Calculated properties

formula  space group  case  experiment  method  result
infinite-layer CaCuO2  -  -  -  r²SCAN  E_form -2.00 eV/atom
Rb2WBr6  Fm-3m  -  -  r²SCAN  K0 14 GPa
GaN  -  -  -  a photovoltaic cell's simulation (drift-diffusion, with HSE06's gap and AMSET on r2SCAN's bands)  laser power converter efficiency at a wavelength of 405 nm 0.00 %
Bi2CoFeO6  R3  -  -  HSE06  E (HSE06) 153 GPa; modulus of rigidity (G) 59.3 GPa; bulk modulus calculated with the HSE06 hybrid functional 121 GPa
Bi2O2(SO4)  C2/c  (10-1) slab  -  r2SCAN+rVV10  surface energy γ 0.62 J/m2
ZnCN2  I-42d  -  volume 13.16 Å³/atom (293 K, diffraction)  r²SCAN  mean atomic volume 13.1 Å3/atom
TlTaS3  Pnma  -  optical gap 0.78 eV (at an unstated temperature)  HSE06, with r2SCAN's spin-orbit correction  calculated energy gap of the cell's light-absorbing material 0.73 eV
Fe13Ge2  P-1  (1-21) slab  -  r²SCAN  electron work function 4.69 eV
TaCo2Ni  R-3m  double counting: fixed, kelvin: 600  -  PBEsol+DMFT at 600 K with a fixed double counting, paramagnetic  energy gap from paramagnetic DMFT 0.0 eV; DMFT mass enhancement 1.50; Sommerfeld parameter γ per f.u. in dynamical mean-field theory (DMFT) 13.6 mJ/(mol K²); maximum single-axis long-lived local moment of the paramagnetic phase from DMFT 0.20 μB; maximum DMFT instantaneous local moment √⟨m_z²⟩ 1.44 μB
SrBe2N2  I4/mcm  -  -  HSE06  calculated direct band gap 3.25 eV
Ca3RuO6  R-3  -  -  r²SCAN  E_form -2.41 eV/atom
Zr6MnBi2  P-62m  -  -  r²SCAN  modulus of rigidity (G) 51 GPa; elastic modulus (E) 132 GPa
Mg3VO4  P2/c  (10-1) surface  -  r2SCAN+U  surface energy γ 1.19 J/m2
beta-MoSi2  P6222  -  -  HSE06  calculated direct band gap 1.11 eV
Li2MgH4  P4122  -  -  r2SCAN+rVV10  modulus of rigidity (G) 26 GPa; elastic modulus (E) 63 GPa
Cu2HgSiS4  Pmn21  -  -  HSE06  magnetization M 0.00 μB per atom
Li2CaSiSe4  I-42m  -  -  HSE06  calculated direct band gap 2.72 eV
Zr3NiO  Cmcm  -  -  PBEsol  modulus of rigidity (G) 75 GPa; elastic modulus (E) 196 GPa
ZnIn2GeN4  I-42m  -  -  r²SCAN  magnetization M 0.00 μB per atom
NaBH4  Pnma  -  -  r²SCAN  magnetization M 0.00 μB per atom
Tl2BaTe2  R-3m  -  -  AFQMC on cohesion (with the RPA's size correction)  E_coh (AFQMC) 3.259 eV/atom; ratio of the correlation contribution to the total cohesive energy 42 %
A15 V3Pd  -  -  -  r²SCAN  modulus of rigidity (G) 91 GPa; elastic modulus (E) 234 GPa
Zn3(BO3)2  C2/c  -  -  an optimally tuned hybrid (PBE-based, with a spin-orbit correction)  calculated optimally tuned hybrid-functional separation between the lowest direct gap and the fundamental gap 0.19 eV
CuIn3P2Te2  P-4m2  -  -  HSE06  calculated band gap Eg 0.81 eV